Simulation summary

- SnGeSSe(1 1 0) slab (Pmc2₁), 5.8 Å film: GGA-PBEsol theoretical band gap 1.23 eV
- MgZn5O6 (P31m): MACE-MPA-0 (machine-learned potential) (remark: without LO-TO splitting) highest zone-center phonon frequency 506 cm-1
- GaKF₄(1 0 0) slab (I4̄m2), 3.7 Å film: HSE (remark: doubtful: the result may owe much to the strain of another method's geometry) theoretical smallest direct gap 6.823 eV
- ZnMgSe₂ (P3m1): PBE0@PBE theoretical smallest direct gap 3.366 eV
- FeOsSb₃As (Pm): GGA-PBEsol volume 19.2 Å³/atom
- VF₃ (R3̄c): r²SCAN volume 12.3 Å³/atom; vs expt.: volume = 12.95 Å³/atom (diffraction)
- Al₅PAs₄ (R3m), In_Al center (site 1 of 5), 1 in 15: GGA-PBE (remark: doubtful: it includes the strain energy of another functional's geometry) substitution energy 0.68 eV
- Ge₂Sb₂Te₅(0 1 0) slab (Cm), 12.0 Å film: r²SCAN mean distance to the nearest neighbour 2.780 Å, distance between the film's outermost nuclei 9.702 Å, shortest distance between two atoms 2.724 Å
- AlScN₂(112̄0) slab (R3m), 8.2 Å film: rSCAN ionization energy 4.36 eV
- hexagonal LiO (P6₃/mmc), V_Li× center (site 2 of 2), 32-atom cell, Li-rich: PET-OMat-S (machine-learned potential) formation energy 3.36 eV
- chlorargyrite (AgCl), (0 0 1) surface, 8.2 Å film: PET-OMAD-S (machine-learned potential) surface energy 0.19 J/m2
- TaHfO₄(112̄0) slab (R3̄m), 7.1 Å film: PW91 theoretical band gap 0.00 eV